Simulation summary

According to GGA-PBEsol, a neutral N monovacancy (V_N) (site 1 of 3) in Hf4Nb2C3N3 (Pm) (24-atom cell, from the pure elements) has an E_form of 2.8 eV.
According to MACE-MPA-0 (machine-learned potential), the (111) surface of Co (Fm-3m) (14.2 Å film) has a surface energy per unit area of 2.3 J/m2. Experimentally, Co (Fm-3m) has a mean surface energy of 1.95 J/m² (solid-vapour, near melting point).
According to GGA-PBE, a neutral O monovacancy (V_O) (site 1 of 2) in sodium lanthanum tungstate (NaLaW2O8) (C2) (24-atom cell, from the pure elements) (remark: doubtful: it relaxed to a cell whose proportions differ from the given one's by over 8%) has an E_form of 5.4 eV.
At the GGA-PBEsol level, the (100) surface of NbMo2 (Fmmm) (7.9 Å film) shows an average nearest-neighbor distance of 2.558 Å, a vertical distance between the film's topmost and bottommost nuclei of 6.252 Å and a shortest interatomic contact of 2.428 Å.
According to HSE06@PBE, a neutral O vacancy (next to 2 Sb) in TaSbO5 (Amm2) (28-atom cell) has a theoretical widest gap in the density of states around E_F of 2.427 eV and a theoretical energy gap between occupied and unoccupied states of 2.427 eV.
According to PBEsol+D3, substitutional F on the O site (F_O) (site 3 of 3) in a sheet of SbAsO4 (1 in 16) has a net spin magnetic moment per cell of 1 μ_B and a highest spin magnetic moment among all atomic sites of 0.380 μ_B.
According to HSE06@PBE, ordered Al0.5Ga0.5As (Cm) has a theoretical band gap of 1.7 eV.
At the DFT-LDA level, substitutional As on the Se site (As_Se) in pyrite-type palladium diselenide (12.5% As) shows an a-axis lattice constant of 6.093 Å, a mean distance between the dopant and its 4 nearest neighbours of 2.489 Å and a change in cell volume per atom of -0.474 %.
According to GGA-PBEsol, the (010) surface of IrNiGaBi (Pmn21) (10.5 Å film) has a theoretical band gap of 0.0 eV.
At the DFT-LDA level, a 2D slab of ZrSn2S6 (C2/m) (1 layer) shows a theoretical band gap of 0.8 eV.
At the MS2 level, a 2D slab of ordered W0.5Mo0.5S2 (Cm) (2 layers) (remark: doubtful) shows a valence band maximum below the vacuum level of 5.5 eV.
According to r²SCAN+D3(BJ), a neutral S monovacancy (V_S) (site 1 of 4) in Mo3SnS8 (P-6m2) (36-atom cell) has an average outward breathing displacement of the defect's nearest neighbours of 0.026 Å and a largest displacement of a host atom of 0.135 Å.
According to GGA-PBE, YIrAl (Imma) (remark: doubtful: it includes the strain energy of another functional's geometry) has a formation energy per atom of -0.8 eV per atom.
At the GGA-PBEsol level, ordered Ga0.8Al0.2N (I-4) shows an electron band mass of 0.20 m₀.
At the PBE0 level, stishovite (silicon dioxide) shows a theoretical band gap of 8.2 eV. In experiments on it, the optical gap is 8.75 eV (single crystal, 290 K, optical absorption threshold).
At the GGA-PBEsol level, substitutional La on the Ba site (La_Ba) (12-fold site) in Ba3SrNb2O9 (P-3m1) (1 in 6) (remark: doubtful: the moment doesn't fit the electron count, so bands are partly filled on this k-mesh) shows a net spin magnetic moment per cell of 0.501 μ_B and a highest spin magnetic moment among all atomic sites of 0.140 μ_B.
According to GGA-PBE, the (11-20) surface of ordered Ga0.5Al0.5N (P3m1) (9.5 Å film) has an electron affinity χ of 3.6 eV.
At the DFT-LDA level, neutral antisite Se on the Pt sublattice (Se_Pt) (site 1 of 4) in ordered PtS0.25Se0.75Te (P3m1) (36-atom cell, from the pure elements) (remark: doubtful: it includes the strain energy of another functional's geometry) shows an E_form of 1.2 eV.
According to GGA-PBEsol, the (010) surface of Ga2AlP2As (Cm) (7.8 Å film) has an average nearest-neighbor distance of 2.350 Å, a vertical distance between the film's topmost and bottommost nuclei of 6.478 Å and a shortest interatomic contact of 2.322 Å.
At the r²SCAN level, a neutral Ge-on-Pd antisite in MnP-type PdGe (Pnma) (32-atom cell, Ge-rich) shows an E_form of 1.8 eV.
According to rSCAN, a 2D slab of rhombohedral germanium monoselenide (2 layers) (remark: doubtful) has an electron affinity χ of 4.5 eV. Experiment gives GeSe (Pnma) an electron affinity of 4.27 eV (ionisation energy less the band gap).
According to DFT-LDA, the (010) surface of In4Sn (C2/m) (5.3 Å film) has an electronic DOS in a window of about ±0.2 eV centered on the Fermi energy of 0.523 states/eV per atom.
According to DFT-LDA, neutral H at an interstitial site (H_i) in cubic zinc(II) sulfide (32-atom cell, from the pure elements) has an E_form of 2.3 eV.
According to HSE06+D3(BJ)-ATM, the (11-20) surface of ordered Cd0.5Hg0.5S0.5Te0.5 (R3m) (4.5 Å film) has a theoretical band gap of 2.3 eV.
At the LAK level, the (001) surface of scrutinyite-type stannic oxide (10.5 Å film) shows a theoretical band gap of 1.2 eV. In the lab, SnO2 (Pbcn) shows a band gap of 3.74 eV (film, optical transmission).
At the PET-OMat-S (machine-learned potential) level, substitutional Ge on the Al site (Ge_Al) in In2AlAsSb2 (Cm) (1 in 5) shows a ΔE_sub of 0.9 eV.
According to PBE+D3(BJ), a 2D slab of MoSeTe (P-3m1) (2 layers) has a cleaving energy of 0.6 J/m2.
According to r²SCAN+D4, neutral antisite Cu on the Ga sublattice (Cu_Ga) (site 1 of 2) in ordered CuIn0.25Ga0.75O2 (C2/m) (32-atom cell) has a highest spin magnetic moment among all atomic sites of 0.847 μ_B.
At the r²SCAN level, hcp indium (P63/mmc) shows an a-axis lattice constant of 3.337 Å and a lattice parameter c of 5.481 Å.
At the DFT-LDA level, the (100) surface of CaCo2P2 (I4/mmm) (3.8 Å film) shows an electronic DOS in a window of about ±0.2 eV centered on the Fermi energy of 0.916 states/eV per atom and a highest spin magnetic moment among all atomic sites of 0.000 μ_B.
At the PET-OMat-S (machine-learned potential) level, the (010) surface of C54-titanium disilicide (4.1 Å film) shows a surface energy per unit area of 1.9 J/m2.
At the r²SCAN+D3(BJ) level, the (111) surface of antifluorite diberyllium boride (15.8 Å film) shows a theoretical band gap of 0.0 eV.